Simulation summary

1. SrFeCoSi₂ in I4̄m2, tetragonal, +1.5% biaxial strain parallel to (001): PET-OMat-S (machine-learned potential) (remark: without LO-TO splitting) highest-frequency Γ mode without LO–TO splitting 390 cm⁻¹
2. MgLaAg₂Hg₂ in P3̄m1, trigonal: HISS (remark: without LO-TO splitting) highest-frequency Γ mode without LO–TO splitting 186 cm⁻¹
3. ordered Mg₀.₂Cd₀.₈O in I4/m, tetragonal: SevenNet-l3i5 (machine-learned potential) (remark: without LO-TO splitting) highest-frequency Γ mode without LO–TO splitting 408 cm⁻¹
4. Sc₂VMoGa₂ in P4̄m2, tetragonal: PET-OMat-S (machine-learned potential) (remark: without LO-TO splitting) highest-frequency Γ mode without LO–TO splitting 256 cm⁻¹
5. hexagonal hafnium diboride, -1.5% [112̄0] uniaxial strain: PBEsol (remark: without LO-TO splitting) highest-frequency Γ mode without LO–TO splitting 872 cm⁻¹
6. Al₂NP in R3m, rhombohedral, -4.5% biaxial strain parallel to (0001): PBEsol (remark: without LO-TO splitting) highest-frequency Γ mode without LO–TO splitting 647 cm⁻¹
7. ordered ZnIn₀.₅Ga₀.₅ in P4/mmm, tetragonal: PBEsol (remark: without LO-TO splitting) highest-frequency Γ mode without LO–TO splitting 151 cm⁻¹
8. YNiBi in P6₃/mmc, hexagonal: LDA (remark: without LO-TO splitting) highest-frequency Γ mode without LO–TO splitting 224 cm⁻¹
9. AgAlO2 in Pna21, +4.5% uniaxial strain along [001], other dimensions held: PBEsol (remark: without LO-TO splitting) highest-frequency Γ mode without LO–TO splitting 787 cm⁻¹; vs experiment: unstrained AgAlO2 (3-layer polytype, R-3m): highest zone-centre phonon = 711 cm⁻¹ (powder, Raman)
10. ZrMo₂C in P6₃/mmc, hexagonal: PET-OMat-S (machine-learned potential) (remark: without LO-TO splitting) highest-frequency Γ mode without LO–TO splitting 596 cm⁻¹
11. hexagonal InGaO₃, uniaxial ε_[112̄0] = -2.25%, ε_⊥ = 0: PBEsol (remark: without LO-TO splitting) highest-frequency Γ mode without LO–TO splitting 667 cm⁻¹
12. Al2SSe2 in C2/m: PET-MAD-S 1.6 (machine-learned potential) (remark: without LO-TO splitting) highest-frequency Γ mode without LO–TO splitting 446 cm⁻¹